Calculated properties

Crystal & Space group & System & Functional & Remark & Result & lab value \\
\hline
BaBiS2F & P4/nmm & - & PBE+D3(BJ) & doubtful & relative permittivity εr (electronic contribution, averaged over directions) 11.20; isotropically averaged refractive index n(λ → ∞) 3.346 & - \\
BaSrZrSnO₆ & F4̄3m, No. 216 & - & GGA-PBEsol & - & E_f -2.89 eV/atom & - \\
Au & Fm3̄m, No. 225 & - & GGA-PBEsol & - & polycrystalline transverse sound velocity 1.127 km/s; elastic Debye temperature θD 148.5 K & transverse speed of sound 1.2 km/s (polycrystal, 295 K), Debye temperature 170 K (approximate) \\
NaHZr2O5 & Cm & - & SCAN & doubtful: it includes the strain energy of another functional's geometry & E_f -2.92 eV/atom & - \\
SnSiO4 & P-421m & on the lattice of SnGeO4 & GGA-PBEsol & - & electron effective mass m* 0.22 m0 & - \\
TaNb3V2C3 & Cm & +4.5% shear strain between [001] and [010] & MACE-MPA-0 (machine-learned potential) & - & strain energy 4.791 meV atom⁻¹; shear stress 2.603 GPa & - \\
CaPbH₄ & P6̄m2, No. 187 & - & WC & - & N(E) within ~0.2 eV of EF 0.058 states/eV per atom & - \\
SnSi₅ & P3m1, No. 156 & under biaxial strain of +2.4% in the (0001) plane, other dimensions fixed & PET-OMAD-S (machine-learned potential) & - & lowest zone-centre optic mode frequency (negative when imaginary) 61.54 cm⁻¹ & - \\
Cu₆ZnGe & P6̄m2, No. 187 & +2% [0001] uniaxial strain & LDA & - & N(E) within ~0.2 eV of EF 0.299 states/eV per atom & - \\
NbNBr & - & freestanding sheet & GGA-PBE & - & N(E) within ~0.2 eV of EF 1.411 states/eV per atom & - \\
MoNbS₃Se & Pm, No. 6 & - & rVV10 & - & N(E) within ~0.2 eV of EF 0.516 states/eV per atom & - \\
IrV2NbO8 & C2/m & - & vdW-DF-C09 & - & mean atomic volume 10.4 Å^3/atom & - \\
Nb3Al5 & Pmmm & -1.5% biaxial strain in the (001) plane & PET-OMat-S (machine-learned potential) & - & strain energy 5.008 meV atom⁻¹; avg. in-plane stress (+ = tension) -3.323 GPa & - \\
Ti₂NiCu & P2₁/m, No. 11 & uniaxial strain ∥ [001]: +1.5%, transverse dimensions constant & MACE-MPA-0 (machine-learned potential) & - & strain energy 2.326 meV atom⁻¹; uniaxial stress σ (positive in tension) 3.483 GPa & - \\
InGaS₂ & P6₃mc, No. 186 & - & PET-OMat-S+D3(BJ) (machine-learned potential) & - & mean atomic volume 23.8 Å^3/atom & - \\
As₂S₃ & C2/m, No. 12 & with the lattice vectors of As₂Se₃ & PBE+D3(BJ) & - & lowest zone-centre optic mode frequency (negative when imaginary) 45.55 cm⁻¹ & - \\
SrGa2Zn2 & Imm2 & - & PET-MAD-S 1.6 (machine-learned potential) & - & Voigt–Reuss–Hill shear modulus 33.72 GPa; Young's modulus E in the Hill approximation 84.18 GPa & - \\
YGaAl4N6 & Cm & +3% biaxial strain in the (100) plane & HSE06@PBE & - & computed energy gap 3.65 eV & - \\
BaPbN₂C₂S₂Cl₂ & Pm, No. 6 & - & HSE06@PBE & - & computed Eg^dir 3.987 eV & - \\
Pb2NbZrO6 & P4/mmm & - & GGA-PBEsol & - & N(E) within ~0.2 eV of EF 0.357 states/eV per atom & - \\
MnFeBr₆ & R3, No. 146 & - & rev-vdW-DF2 & - & unit-cell parameter a 6.378 angstrom; unit-cell edge length c 17.97 angstrom; density 4.646 g cm⁻³; nearest-neighbor distance averaged over all atoms 2.503 angstrom; shortest bond length from Br to its first coordination sphere 2.496 angstrom; longest Br–X distance (X = first-shell neighbor) 2.553 angstrom & - \\
SrRuO₃ & P4/mmm, No. 123 & - & GGA-PBE & - & unit-cell parameter a 3.994 angstrom; unit-cell edge length c 3.915 angstrom; density 6.293 g cm⁻³; nearest-neighbor distance averaged over all atoms 2.141 angstrom & SrRuO3 (orthorhombic, Pnma): density 6.484 g/cm³ \\
NbMoS₂Se₂ & P3m1, No. 156 & - & PBE+D3(BJ) & - & mean atomic volume 19.1 Å^3/atom & - \\
Ba₂SrCaTi₄O₁₂ & I4/mmm, No. 139 & ε_biax = +1% in the (110) plane & r²SCAN+rVV10 & - & strain energy 2.671 meV atom⁻¹; avg. in-plane stress (+ = tension) 3.465 GPa & - \\
Sc2Se3 & Pnma & - & r²SCAN & - & longest Sc–X distance (X = first-shell neighbor) 2.856 angstrom & - \\
SnGe₂SiO₈ & Pmmm, No. 47 & -2% [010] uniaxial strain & GGA-PBE & - & unit-cell parameter a 2.971 angstrom; b-axis length 6.212 angstrom; unit-cell edge length c 6.438 angstrom; density 5.871 g cm⁻³; nearest-neighbor distance averaged over all atoms 1.872 angstrom; shortest bond length from Si to its first coordination sphere 1.744 angstrom & - \\
Sc₅Ni₂In₄ & Pbam, No. 55 & - & GGA-PBE & - & unit-cell parameter a 7.586 angstrom; b-axis length 17.21 angstrom; unit-cell edge length c 3.382 angstrom & - \\
wurtzite CdS & P63mc & -0.8% biaxial strain in the (0001) plane & HSE & - & computed energy gap 1.92 eV & unstrained CdS (P63mc): band gap 2.42 eV (bulk) \\
CoPbH₃ & Cmcm, No. 63 & pressurized to 4 GPa & rVV10 & - & unit-cell parameter a 3.280 angstrom; b-axis length 13.37 angstrom; unit-cell edge length c 4.903 angstrom; density 8.314 g cm⁻³; nearest-neighbor distance averaged over all atoms 1.495 angstrom & - \\
Nb₂S₅ & Pmmn, No. 59 & - & SevenNet-0 (machine-learned potential) & - & lowest zone-centre optic mode frequency (negative when imaginary) 30.50 cm⁻¹ & - \\
Nb2O5 & Pbam & +0.5% uniaxial strain along [010] & r²SCAN & without LO-TO splitting & top zone-centre optical mode 988 cm⁻¹ & unstrained Nb2O5 (H, P2/m): highest zone-centre phonon 995 cm⁻¹ (298 K) \\
CoZrP2 & P4/nmm & - & LDA & - & computed energy gap 0.00 eV & - \\